Calculated properties

According to r2SCAN, Cd substituting for Rh in WRh₃ (space group P6₃/mmc, no. 194) (1 in 18) has a unit-cell parameter a of 5.494 Å, a c of 4.372 Å, an average distance from the dopant site to its 12 nearest neighbors of 2.768 Å and a relative variation of the volume per atom of 1.520 %.

According to r2SCAN, P substituting for C (next to 6 Ti) in Zr₂WTi₂C₅ (space group R3̄m, no. 166) (1 in 20) has a unit-cell parameter a of 3.196 Å, a c of 39.09 Å, an average distance from the dopant site to its 6 nearest neighbors of 2.346 Å and a relative variation of the volume per atom of 2.162 %.

At the r2SCAN level, Cu₃Ag₃Sn₂ (space group Pmm2, no. 25) shows a unit-cell parameter a of 4.509 Å, a lattice constant b of 5.876 Å, a c of 5.003 Å, a mass per unit volume of 9.418 g cm⁻³, an average nearest-neighbour interatomic distance of 2.757 Å and an avg. distance from Cu to its 12 NNs of 2.850 Å.

At the HSE06+D3 level, ScSbSeTe2 (space group C2/m) shows a unit-cell parameter a of 20.32 Å, a lattice constant b of 4.037 Å, a c of 7.364 Å, a mass per unit volume of 5.530 g cm⁻³, an average nearest-neighbour interatomic distance of 2.758 Å and an angle between the a and c axes of the conventional cell of 95.35 °.

According to PBEsol, Ti substituting for U in cubic perovskite KUO₃ (1 in 7) has a unit-cell parameter a of 4.217 Å, an average distance from the dopant site to its 6 nearest neighbors of 2.009 Å and a relative variation of the volume per atom of -4.679 %.

According to HSE06, TlPtAsO6 (space group P312) has a unit-cell parameter a of 5.051 Å, a c of 4.708 Å, a mass per unit volume of 9.103 g cm⁻³, an average nearest-neighbour interatomic distance of 1.904 Å and a shortest nearest-neighbor distance of 1.841 Å.

At the r2SCAN level, Sb substituting for Si (next to 3 Co, 5 Sc and 1 Si) in Sc₃Co₂Si₃ (space group Cmcm, no. 63) (1 in 18) shows a unit-cell parameter a of 3.942 Å, a lattice constant b of 9.875 Å, a c of 12.89 Å, an average distance from the dopant site to its 9 nearest neighbors of 2.763 Å and a relative variation of the volume per atom of 1.505 %.

At the PBEsol level, Mg6CoSn2 (space group P-62m) shows a unit-cell parameter a of 8.020 Å and a c of 3.295 Å.

At the r2SCAN level, TiVInC (space group P3̄m1, no. 164) shows a unit-cell parameter a of 3.080 Å and a c of 13.77 Å.

At the r²SCAN+D3(BJ) level, ZrSn₃Se₈ (space group P2/m, no. 10) shows a unit-cell parameter a of 9.004 Å, a lattice constant b of 3.810 Å and a c of 9.205 Å.

At the PBEsol level, Be substituting for Ir (site 1 of 2) in FeIr3 (space group P4/mmm) (1 in 24) shows a unit-cell parameter a of 3.749 Å, a c of 3.762 Å, an average distance from the dopant site to its 12 nearest neighbors of 2.623 Å and a relative variation of the volume per atom of -1.052 %.

At the HSE06 level, S substituting for Se (site 2 of 3) in Pb₄SnSe₅ (space group R3̄m, no. 166) (5% S) shows a unit-cell parameter a of 4.335 Å, a c of 53.12 Å, an average distance from the dopant site to its 6 nearest neighbors of 3.022 Å and a relative variation of the volume per atom of -0.492 %.

At the PBEsol level, Ti₄Co₃Pt (space group C2/m, no. 12) shows a unit-cell parameter a of 7.259 Å, a lattice constant b of 4.302 Å, a c of 7.084 Å, a mass per unit volume of 8.762 g cm⁻³, an average nearest-neighbour interatomic distance of 2.495 Å and an avg. distance from Pt to its 14 NNs of 2.780 Å.

At the r2SCAN level, F substituting for O in MgCoO₃ (space group R3̄, no. 148) (1 in 24) shows a unit-cell parameter a of 4.884 Å, a c of 13.57 Å, an average distance from the dopant site to its 4 nearest neighbors of 2.055 Å and a relative variation of the volume per atom of 0.575 %.

At the PBEsol level, a slab cut parallel to the (110) plane of Sr₂Cu (about 8 Å thick) shows a unit-cell parameter a of 5.359 Å, a lattice constant b of 13.84 Å, an average nearest-neighbour interatomic distance of 3.155 Å and a thickness between the outermost atoms of 5.407 Å.

According to PBEsol, Fe₃Co₂Pt₃Ni₄ (space group Pm, no. 6) has a unit-cell parameter a of 5.163 Å, a lattice constant b of 3.600 Å and a c of 8.137 Å.

According to r2SCAN, Sb substituting for Te (site 2 of 2) in Ge₄SeTe₃ (space group Cm, no. 8) (1 in 9) has a unit-cell parameter a of 12.01 Å, a lattice constant b of 8.123 Å, a c of 4.372 Å, an average distance from the dopant site to its 6 nearest neighbors of 2.932 Å and a relative variation of the volume per atom of -1.452 %.

According to r2SCAN, As substituting for Ge (site 1 of 2) in La₈Ge₅Sn (space group I4̄, no. 82) (1 in 10) has a unit-cell parameter a of 9.467 Å, a c of 9.444 Å, an average distance from the dopant site to its 8 nearest neighbors of 3.272 Å and a relative variation of the volume per atom of -0.459 %.

At the r2SCAN level, Fe substituting for Co in ScCoSn₄ (space group Fmmm, no. 69) (1 in 4) (remark: doubtful: the k-mesh, or the interpolation on it, may be too coarse) shows a unit-cell parameter a of 9.135 Å and a lattice constant b of 9.155 Å.

At the r2SCAN level, Ge substituting for Al (site 1 of 2) in Sc₅Al₃N₈ (space group P2/m, no. 10) (1 in 6) shows a unit-cell parameter a of 6.134 Å, a lattice constant b of 3.072 Å, a c of 8.712 Å, an average distance from the dopant site to its 6 nearest neighbors of 2.098 Å and a relative variation of the volume per atom of 0.082 %.

At the r2SCAN level, Ta substituting for Zr (site 3 of 4) in HfZr4C2N3 (space group I4mm) (1 in 20) shows a unit-cell parameter a of 3.259 Å, a c of 23.11 Å, an average distance from the dopant site to its 6 nearest neighbors of 2.263 Å and a relative variation of the volume per atom of -0.711 %.

At the r2SCAN level, RhPdAs (space group P4/nmm, no. 129) shows a unit-cell parameter a of 3.888 Å, a c of 6.169 Å, a mass per unit volume of 10.12 g cm⁻³, an average nearest-neighbour interatomic distance of 2.413 Å and a shortest nearest-neighbor distance of 2.396 Å.

According to r2SCAN, CaPtAl (space group Pbcm, no. 57) has a unit-cell parameter a of 5.860 Å, a lattice constant b of 7.517 Å and a c of 5.664 Å.

According to PBEsol, a (11-20) film of Ga4BP4Sb (about 8 Å thick (on the ordered crystal's own axes)) has a unit-cell parameter a of 6.588 Å, a lattice constant b of 15.96 Å, an average nearest-neighbour interatomic distance of 2.259 Å and a thickness between the outermost atoms of 7.037 Å.

At the r2SCAN level, PtNiCuAl₃ (space group P3m1, no. 156) shows a unit-cell parameter a of 4.191 Å and a c of 5.143 Å.

According to r2SCAN, ScAgTe2O8 (space group Cmmm) has a unit-cell parameter a of 6.768 Å, a lattice constant b of 7.185 Å, a c of 6.216 Å, a mass per unit volume of 5.889 g cm⁻³, an average nearest-neighbour interatomic distance of 1.970 Å and a shortest nearest-neighbor distance of 1.868 Å.

According to r2SCAN, Ni substituting for Rh in ScRh₂CoB (space group P4/mmm, no. 123) (1 in 12) has a unit-cell parameter a of 4.075 Å, a c of 3.884 Å, an average distance from the dopant site to its 2 nearest neighbors of 1.957 Å and a relative variation of the volume per atom of -0.909 %.

According to PBEsol, a slab cut parallel to the (100) plane of Ba₂Ag (about 12 Å thick) has a unit-cell parameter a of 4.047 Å, a lattice constant b of 14.71 Å, an average nearest-neighbour interatomic distance of 3.364 Å and a thickness between the outermost atoms of 10.13 Å.

At the r2SCAN level, N substituting for S (3-fold site) in TlCuHfS₃ (space group Cmcm, no. 63) (1 in 18) shows a unit-cell parameter a of 3.665 Å, a lattice constant b of 14.29 Å, a c of 9.768 Å, an average distance from the dopant site to its 3 nearest neighbors of 2.005 Å and a relative variation of the volume per atom of -0.716 %.

According to HSE06, Cu substituting for Ta in double perovskite Sr2AlTaO6 (space group Fm-3m) (14.3% Cu) has a unit-cell parameter a of 7.757 Å, an average distance from the dopant site to its 6 nearest neighbors of 1.883 Å and a relative variation of the volume per atom of -0.862 %.

At the PBEsol level, HoPdBi (space group F-43m) shows a unit-cell parameter a of 6.650 Å. Measurements on HoPdBi (F-43m) find a = 6.605 Å (half-Heusler, powder X-ray diffraction).

At the r2SCAN level, K4Cu2AsSb (space group Amm2) shows a unit-cell parameter a of 6.139 Å, a lattice constant b of 10.31 Å and a c of 7.639 Å.